Calculated properties

When CaBAs (C2/m) ((001) plane strained biaxially by -1.2%) is calculated with r2SCAN, the mean atomic volume is 21 Å^3/atom.
When NaLaHf₂O₆ (Cmmm) is calculated with PBE, the mean atomic volume is 14 Å^3/atom.
We ran PBE on CsCl-type RhMg (Pm-3m) and found that its mean atomic volume is 15 Å^3/atom. Experiment gives it a volume of 14.88 Å³/atom (diffraction).
We ran PBEsol on andalusite (Al₂SiO₅) and found that its mean atomic volume is 11 Å^3/atom. In experiments on Al2SiO5 (Pnnm), the volume is 10.69 Å³/atom (diffraction).
When ordered MoS₀.₅Se₁.₅ (P6̄m2) is calculated with GFN1-xTB (tight binding) (remark: doubtful: it relaxed to a cell whose proportions differ from the given one's by over 8%), the mean atomic volume is 20 Å^3/atom.
When Sr2TiRuO6 (I4/m) is calculated with r2SCAN, the mean atomic volume is 12 Å^3/atom.
We ran PBEsol on In₂BiF (P4/nmm) and found that its mean atomic volume is 25 Å^3/atom.
We ran PBE on WSb₂ (Fdd2) and found that its mean atomic volume is 24 Å^3/atom.
We ran MACE-MPA-0 (machine-learned potential) on Hf₅VC₄ (P3̄m1) and found that its mean atomic volume is 14 Å^3/atom.
When Mg₂Cd₂Se₃Te (Cm) is calculated with PET-MAD-S 1.6 (machine-learned potential), the mean atomic volume is 29 Å^3/atom.
We ran PET-OMat-S (machine-learned potential) on Cr4AlN3 (P63/mmc) and found that its mean atomic volume is 10 Å^3/atom.
When GeO2 (C2221) is calculated with PBE, the mean atomic volume is 17 Å^3/atom. In experiments on GeO2 (P42/mnm), the volume is 9.21 Å³/atom (diffraction).
When Y₂CoAl₈ (P4/mmm) is calculated with SevenNet-0 (machine-learned potential), the mean atomic volume is 18 Å^3/atom.
When ordered In₀.₅Al₀.₅Bi (P3m1) is calculated with PBE, the mean atomic volume is 36 Å^3/atom.
We ran SevenNet-l3i5 (machine-learned potential) on IrCo (R3̄m) and found that its mean atomic volume is 13 Å^3/atom.
We ran MACE-MPA-0 (machine-learned potential) on β-chromium(III) phosphate ((001) plane strained biaxially by -3%) (remark: not the ground state) and found that its mean atomic volume is 10 Å^3/atom. Experiment gives unstrained CrPO4 (Imma) a volume of 11.74 Å³/atom (diffraction).